GGA-PBEsol predicts that Al1 Cu2 Pt1 (#119) has a C13 of 169.4 GPa, a C33 of 234.2 GPa, a C44 of 79.21 GPa, a polycrystalline Poisson's ratio ν (Hill average) of 0.359, an aggregate compressional wave velocity V_P of 4.843 km s⁻¹ and a speed of sound (shear waves, polycrystal) of 2.269 km s⁻¹.
HISS predicts that a Co atom occupying a Mg lattice site (site 2 of 2) in β-MgMoO4 (#12) (1/8 substitution) has a calculated largest eigenvalue gap in the neighborhood of the Fermi level of 5.401 eV, a calculated gap between the highest occupied and lowest unoccupied levels of 5.401 eV, a net spin magnetic moment per cell of 3 μ_B and a max. atomic spin moment m_s of 2.721 μ_B. Measurements on undoped MgMoO4 (C2/m) find a band gap of 4.97 eV (single crystal, optical absorption edge).
TASK predicts that the neutral Mg vacancy (site 2 of 2) in In1 Ir1 Mg2 O6 (#146) (supercell size: 40 atoms) (remark: not the ground state) has a net spin magnetic moment per cell of 10 μ_B and a max. atomic spin moment m_s of 1.591 μ_B.
BLYP predicts that a Ga atom occupying a Zn lattice site in Mg3 O4 Zn1 (#215) (1/4 substitution) (remark: doubtful: it includes the strain energy of another functional's geometry) has a ΔE_sub of 0.8 eV.
GGA-PBEsol gives the neutral Bi vacancy (site 2 of 2) in Bi2 Fe1 O6 Ti1 (#146) (supercell size: 30 atoms) a near-Fermi-level density of states (DOS, window half-width ≈ 0.4 eV) of 0.124 states/eV per atom, a spin polarization ratio near the Fermi energy of -47.24 %, a net spin magnetic moment per cell of 15 μ_B and a max. atomic spin moment m_s of 3.856 μ_B.
vdW-DF-C09 predicts that the (10-10) surface plane of Ca2 Hf1 Ir3 (#194) (4.9 Å thick) (remark: doubtful: it includes the strain energy of another functional's geometry) has a specific surface energy of 1.8 J/m².
GGA-PBEsol predicts that Ca1 La4 Zn5 (#123) has a near-Fermi-level density of states (DOS, window half-width ≈ 0.2 eV) of 0.877 states/eV per atom, an arithmetic mean of the Voigt and Reuss shear moduli of 26.41 GPa, a polycrystalline Young's modulus (Hill) of 66.81 GPa, a C11 of 67.17 GPa, a C12 of 38.95 GPa and a C13 of 35.29 GPa.
r2SCAN+D4 predicts that a neutral H interstitial defect in Al1 As2 B1 (#1) (pure-element reservoirs, 24-atom supercell) has a formation energy E_f of 1.4 eV.
r²SCAN predicts that a Sn atom occupying a Pb lattice site (site 4 of 4) in Pb8 S7 Se1 (#65) (6.25% Sn-doped) has a calculated largest eigenvalue gap in the neighborhood of the Fermi level of 0.480 eV and a calculated gap between the highest occupied and lowest unoccupied levels of 0.480 eV.
SOGGA gives an ultrathin sheet of Br6 Mn1 V2 (#12) (1L nanosheet) (remark: not the ground state; doubtful: the gap is so narrow that the bands may be inverted) a harmonic mean of the directional hole effective masses of 3.927 mₑ.
LDA gives a neutral H interstitial defect in Ag1 S4 Y1 Zr1 (#74) (pure-element reservoirs, 28-atom supercell) (remark: doubtful: it includes the strain energy of another functional's geometry) a formation energy E_f of 0.5 eV.
r²SCAN predicts that a neutral La-on-Ca antisite in Ca1 La4 Te5 (#139) (supercell size: 50 atoms) has a near-Fermi-level density of states (DOS, window half-width ≈ 0.4 eV) of 0.613 states/eV per atom.